LDA run on NaCl-type cadmium sulfide (remark: without LO-TO splitting) finished: top zone-centre optical mode = 144 1/cm; vs lab value: CdS (F-43m): highest zone-centre phonon 246 cm⁻¹ (film, 4.1 nm, 100 K, in situ resonant Raman)
r2SCAN run on rhombohedral AgAsSe2 (R-3m) finished: mean atomic volume = 21 Å³/atom; vs lab value: volume 22.54 Å³/atom (diffraction)
PBE run on tungsten dioxide, two-dimensional structure finished: lattice parameter along the a axis = 2.841 angstrom, average nearest-neighbor distance = 2.057 angstrom, out-of-plane distance between the outermost atoms = 2.482 angstrom
PBE run on rhombohedral CsK3Cl4 (R-3m), -2.4% strain along the [11-20] axis, no transverse cell relaxation finished: CBM effective mass = 0.45 m0
PET-OMat-S (machine-learned potential) run on monoclinic Al3PAsSb (Cm) (remark: without LO-TO splitting) finished: top zone-centre optical mode = 404 1/cm
revPBE run on Y2Li2MgSn (P-6m2) finished: E_form = -0.3 eV atom⁻¹
PBE run on orthorhombic HfTiSiGeO8 (Imm2) finished: mh* (harmonic average over directions) = 1.700 m0
WC run on rocksalt indium nitride, shear strain of +0.75% between the [110] and [001] directions (remark: doubtful: it includes the strain energy of another functional's geometry) finished: energy difference ΔE with respect to the unstrained lattice = 0.247 meV per atom
PBE run on hexagonal yttrium scandate (P63/mmc) finished: lattice parameter along the a axis = 3.582 angstrom, unit cell dimension c = 12.39 angstrom, density = 4.388 g/cc, average nearest-neighbor distance = 2.119 angstrom, minimum distance from Y to its nearest neighbors = 2.306 angstrom, longest Y bond length in the first coordination shell = 2.306 angstrom; vs lab value: YScO3 (perovskite, Pnma): density 4.931 g/cm³ (from unit-cell volume)
vdW-DF-C09 run on orthorhombic Y2Mg3Cd5 (Amm2) finished: mean atomic volume = 24 Å³/atom
LDA (VWN) run on hexagonal molybdenum mononitride (P63/mmc), +2% equibiaxial strain in (0001) finished: electronic density of states near the Fermi level (within about 0.2 eV) = 0.429 states/eV per atom
HSE03 run on BaCaTi2O6 (I-42m) finished: computed min. direct gap = 3.279 eV
PBE run on orthorhombic Co7P5As2 (Cmc21) finished: lattice parameter along the a axis = 23.70 angstrom, lattice parameter b = 5.955 angstrom, unit cell dimension c = 4.964 angstrom
HSE06@PBE run on bismuth sulfide, two-dimensional structure, uniaxially strained by +3% along a shortest lattice vector finished: computed min. direct gap = 1.984 eV
PBEsol run on rhombohedral InGaPSb (R3m), -1.5% equibiaxial strain in (0001) finished: mean atomic volume = 26 Å³/atom
PBEsol run on monoclinic nickel diarsenide (C2/c) finished: minimum distance from As to its nearest neighbors = 2.284 angstrom, longest As bond length in the first coordination shell = 2.487 angstrom
PBEsol run on cubic titanium dioxide (Fd-3m), +1.2% equibiaxial strain in (001) (remark: without LO-TO splitting) finished: top zone-centre optical mode = 982 1/cm; vs lab value: unstrained TiO2 (P42/mnm): highest zone-centre phonon 828 cm⁻¹ (300 K, polarised Raman)
HSE06@PBE run on tetragonal Ba3SnS5 (I4/mcm), +3% equibiaxial strain in (001) finished: computed E_gap = 2.7 eV
PBE run on In3AlAs4 (R3m), -1.5% biaxial strain in the (0001) plane finished: mean atomic volume = 27 Å³/atom
PBEsol run on YGdO3 (P3m1) finished: mean atomic volume = 14 Å³/atom
PBEsol run on TiRuTe (F-43m) finished: computed min. direct gap = 1.272 eV
PBE run on Pb2TiMnO6 (P4/mmm), -2% biaxial strain in the (001) plane finished: net magnetization = 0.3 μ_B/atom
PBEsol run on FePtPdNi (Pmmm), +1.5% biaxial strain in the (010) plane finished: lattice parameter along the a axis = 3.674 angstrom, lattice parameter b = 3.721 angstrom, unit cell dimension c = 3.864 angstrom, density = 13.08 g/cc, average nearest-neighbor distance = 2.615 angstrom, minimum distance from Fe to its nearest neighbors = 2.615 angstrom
PET-MAD-S 1.6 (machine-learned potential) run on hexagonal tungsten mononitride (P63mc) finished: second-order elastic constant C44 = 57.18 GPa